Computed values

Compound  Symmetry  Case  Theory  Remark  Volume [Å³/atom]  observed
tungsten technetium telluride (WTcTe4)  P1  -  r2SCAN+rVV10  -  26.0  -
thallium protactinium tin selenide (Tl2PaSnSe4)  P2/m  -  r2SCAN+rVV10  -  29.9  -
C20H22F6S2Sb  P-1  -  r2SCAN+rVV10  -  9.6  -
bismuth uranium oxide (BiU2O2)  I4/mmm  -  DFT-r2SCAN  -  20.4  -
CsCr4VSe8  P-1  -  DFT-r2SCAN  -  22.5  -
Cs5N2I4  P2/m  -  r2SCAN+rVV10  -  43.2  -
yttrium aluminum silicide (Y3Al3Si)  Imm2  -  DFT-r2SCAN  -  23.1  -
tenorite (cupric oxide)  -  -  DFT-HSE06  -  10.8  volume = 9.85 Å³/atom (diffraction)
Sn0.938Rh0.062S  Pnma  random alloy  r2SCAN+rVV10  The cell didn't keep the structure that is given, since its layers have bonded to each other (one Rh-S contact between them has closed from 3.23 to 2.38 Å), so its values are those of a distorted form  23.8  -
Ca6Ge2N  P2_1/c  -  DFT-r2SCAN  -  26.0  -
intermetallic Ba2RhZn  P6_3/mmc  -  r2SCAN+rVV10  -  35.4  -
intermetallic Hf2CuAu3  P4mm  -  DFT-r2SCAN  -  17.6  -
β-iron selenide  P4/nmm  -  HSE06+D3  D3 may have made this false; it relaxed far from the starting structure  20.5  volume = 19.68 Å³/atom (293 K, diffraction)
intermetallic Ba3Sr2Bi3  P6_3/mcm  -  r2SCAN+rVV10  -  41.4  -
intermetallic BaSrIr  P2_1/m  -  r2SCAN+rVV10  -  39.8  -
Rb5HfS4  Pmmn  -  r2SCAN+rVV10  -  38.7  -
Rb3Sb2Br9  P-3m1  -  revTPSS  -  38.4  volume = 37.89 Å³/atom (diffraction)
Na2PaGeTe4  P2/m  -  r2SCAN+rVV10  -  30.9  -
alpha-dysprosium  -  -  r2SCAN+D4  -  32.0  volume = 31.53 Å³/atom (49 K, diffraction)
intermetallic TiMn  Fd-3m  -  DFT-r2SCAN  -  16.1  -
C12H6KN4O2S  P2_1/m  -  r2SCAN+rVV10  -  10.9  -
Zn2V3O8  P1  -  r2SCAN+U  -  10.8  -
CsY10C4I18  P-1  -  r2SCAN+rVV10  -  33.8  volume = 33.86 Å³/atom (diffraction)
strontium vanadium oxide (SrV6O11)  P2_1/m  -  r2SCAN+U  -  10.6  SrV6O11 (P63/mmc): volume = 10.70 Å³/atom (diffraction)